formula	space group	system	measured	functional	theoretical energy band gap [eV]
AgAlS2	R-3m	+2% biaxial strain in the (0001) plane	unstrained AgAlS2 (I-42d): band gap 3.13 eV (single crystal, room-temperature gap)	HSE06	2.75